First-principles data

Within HSE06 hybrid DFT, IrPTe in Pmn21, #31 is found to have a calculated band gap of 0.96 eV.

Within r2SCAN meta-GGA, NiPSe3 in C2/m (+2.4% biaxial strain in the (001) plane) (remark: not the ground state) is found to have a maximum local spin moment of 1.382 Bohr magnetons.

As measured, Ga4SrO7 (C2/c) has a volume of 14.11 Å³/atom (diffraction). Ga4SrO7 in C2/c, #15 was studied in HSE06 hybrid DFT, where its volume per atom equals 14.3 Å³/atom.

ScTlF6 in R-3, #148 (+2.4% uniaxial strain along [0001]) was studied in GLLB-SC, where its calculated smallest valence-to-conduction band gap at the same k-point equals 7.235 eV.

Within SevenNet-l3i5+D3(BJ) (machine-learned potential), RuLiF6 in P312, #149 is found to have an E_f of -2.09 eV atom⁻¹.

Within HSE06 hybrid DFT, Al2In3P3As2 in Imm2, #44 is found to have a calculated band gap of 1.59 eV.

CuNaC2 in P4/mmm, #123 (-1% uniaxial strain along [100]) was studied in r2SCAN meta-GGA (remark: doubtful), where its ⟨ε∞⟩ equals 4.576 and its directionally averaged long-wavelength refractive index equals 2.139.

Within DFT (PBEsol), Al2SiSe in I-42d is found to have a B0 of 63 GPa.

Within DFT-LDA, Hf3SiC in Pm-3m, #221 is found to have a volume per atom of 16.4 Å³/atom.

Li2GeSSe2 in Imm2 was studied in PET-OMat-S (machine-learned potential), where its lowest zone-centre optic mode frequency (negative when imaginary) equals 45.23 cm⁻¹.

Within SevenNet-l3i5 (machine-learned potential), InScDy2O in P4/mmm, #123 is found to have a B0 of 100 GPa.

Within PET-OMat-S (machine-learned potential), Cu2Pd in Fd-3m, #227 is found to have an E_f of -0.07 eV atom⁻¹.

Within DFT (PBEsol), Al2PSb in R3m, #160 (at 2 GPa) is found to have a unit cell dimension a of 4.062 Å, a lattice constant c of 40.03 Å, a volumetric mass density of 3.599 g cm⁻³, a mean nearest-neighbor separation of 2.442 Å, a shortest bond length from P to its first coordination sphere of 2.350 Å and a distance from P to its farthest first-shell neighbor of 2.439 Å.

Ga2Pd2ScBa in P-3m1, #164 was studied in SCAN+rVV10, where its volume per atom equals 21.6 Å³/atom.

Al4HgAs4Se in R3m, #160 was studied in LAK (remark: doubtful: it includes the strain energy of another functional's geometry), where its E_f equals -0.48 eV atom⁻¹.

Within DFT (PBEsol), BaSr3CaO5 in Cm is found to have a ⟨ε∞⟩ of 3.983 and a directionally averaged long-wavelength refractive index of 1.996.